r2SCAN+SOC predicts that RbPbBr3 (R-3c) has a volume of 39 A^3/atom. r2SCAN+D3(BJ) gives AuF₅Ga (P4/n, #85) a volume of 14 A^3/atom. r²SCAN gives Cd₇S₃Te₄ (R3m, #160) a volume of 31 A^3/atom. GGA-PBEsol predicts that AlBa₂Bi₅ (I4mm, #107) has a volume of 32 A^3/atom. PET-OMat-S+D3(BJ) (machine-learned potential) predicts that C₂H₈MgN₂O₄S₂ (P2₁/c, #14) (under 8 GPa) has a volume of 9 A^3/atom. GGA-PBEsol gives Ni₇Si (P6̄m2, #187) a volume of 10 A^3/atom. Experiment gives unstrained AgInS2 (I-42d) a volume of 24.16 Å³/atom (diffraction). GGA-PBEsol predicts that chalcopyrite AgInS₂ (+1.5% isotropic strain within the (001) plane) has a volume of 24 A^3/atom. GGA-PBEsol predicts that Mn3Fe2Co2 (Fmmm) has a volume of 11 A^3/atom. GGA-PBEsol gives Fe₂InY₂ (Cmmm, #65) (+0.8% isotropic strain within the (010) plane) a volume of 20 A^3/atom. rSCAN gives Cr4NiGaC2 (P-6m2) a volume of 11 A^3/atom. Measurements on unstrained Co2MnSi (Fm-3m) find a volume of 11.09 Å³/atom (diffraction). LDA gives Heusler Co₂MnSi (+1% isotropic strain within the (111) plane) a volume of 11 A^3/atom. HSE gives ordered Cs₀.₅K₀.₅CaSb (P4mm, #99) a volume of 42 A^3/atom.